Q: What does PET-OMat-S (machine-learned potential) give for cadmium zinc telluride (Cd5ZnTe6) (P3m1, No. 156)?
A: The mean atomic volume is 35.2 Å³/atom.

Q: What does DFT (r2SCAN) give for BaScNi2Si2 (P4mm)?
A: The mean atomic volume is 20.4 Å³/atom.

Task: estimate the rSCAN result for vacancy-ordered double perovskite Rb2TeBr6 (Fm-3m).
Answer: mean atomic volume 35.4 Å³/atom

Task: estimate the HSE12s result for Ti3Pb (P63/mmc).
Answer: mean atomic volume 18.2 Å³/atom

Task: estimate the DFT (r2SCAN) result for potassium tin sulfide (KSnS3) (P-1, No. 2) ((001)-plane biaxial strain: -1.5%).
Answer: mean atomic volume 27.5 Å³/atom

Q: What does DFT-PBEsol give for La2InGa3Al4 (Amm2)?
A: The mean atomic volume is 20.8 Å³/atom.

Experiment gives unstrained MoSi2 (I4/mmm) a volume of 13.42 Å³/atom (diffraction).
Q: What does DFT-PBEsol give for beta-MoSi2 (P6222) (-2.4% biaxial strain in the (10-10) plane)?
A: The mean atomic volume is 12.8 Å³/atom.

Task: estimate the TM result for iron monosilicide (Pm-3m, No. 221) (at a pressure of 6 GPa).
Answer: mean atomic volume 10.0 Å³/atom